Task: estimate the DFT-PBE result for BN (F-43m).
Answer: formation energy per atom -1.21 eV/atom
When it is measured, the formation enthalpy is -266.9 kJ/mol (powder, 298.15 K, fluorine bomb calorimetry).

Q: What does DFT (LDA) give for orthorhombic WTe2 (remark: doubtful: it includes the strain energy of another functional's geometry)?
A: The formation energy per atom is -0.12 eV/atom.
In the lab, WTe2 (Pmn21) shows a formation enthalpy of -38 kJ/mol (single crystal, 298.15 K, fluorine combustion calorimetry).

Task: estimate the DFT-PBE result for hexagonal BaTiO3 (P63/mmc).
Answer: formation energy per atom -3.09 eV/atom
In the lab, BaTiO3 (P4mm) shows a formation enthalpy of -1659.8 kJ/mol (298 K).

Task: estimate the SCAN result for wurtzite AlSb (remark: doubtful: it includes the strain energy of another functional's geometry).
Answer: formation energy per atom -0.20 eV/atom
As measured, AlSb (cubic, F-43m) has a formation enthalpy of -50.2 kJ/mol (298 K).

Task: estimate the DFT-PBE result for Na12O4BrClI2 (I4/mmm).
Answer: formation energy per atom -1.37 eV/atom

Task: estimate the MACE-MPA-0 (machine-learned potential) result for NaKSb2O6 (R3).
Answer: formation energy per atom -1.78 eV/atom

Task: estimate the RPBE result for WHf4C5 (Immm) (remark: doubtful: it includes the strain energy of another functional's geometry).
Answer: formation energy per atom -0.78 eV/atom

Task: estimate the optB88-vdW result for CuInSSe (Cc) (remark: doubtful: it includes the strain energy of another functional's geometry).
Answer: formation energy per atom -0.55 eV/atom